Computed values

crystal  space group  functional  r2SCAN electronic dielectric constant  measured
delafossite CuAlO2  R-3m  r2SCAN  5.25  electronic permittivity = 3.6 (single crystal, along c, refractive index from interference fringes)
BaO6PbTi2  Amm2, orthorhombic  r2SCAN  5.84  -
AsISe  P21/c, monoclinic  r2SCAN  8.76  -
CuSbTe2  P3m1, trigonal  r2SCAN  32.55  -
BaHf2O6Pb  Fm-3m, cubic  r2SCAN  5.19  -
O3SeTl2  P-3, trigonal  r2SCAN  4.59  -
Br4I2Rb2Sn  I4/m, tetragonal  r2SCAN  3.63  -
CuZn2GaS4  P-42m  r2SCAN  6.27  -
La3Li3O12W2  P1, triclinic  r2SCAN  4.36  -
GaNbO6Sr2  I4/mmm, tetragonal  r2SCAN  4.41  -
LiNa3O6Ti2  C2/c, monoclinic  r2SCAN  3.99  -
NaScTi2O6  Pmn21  r2SCAN  5.76  -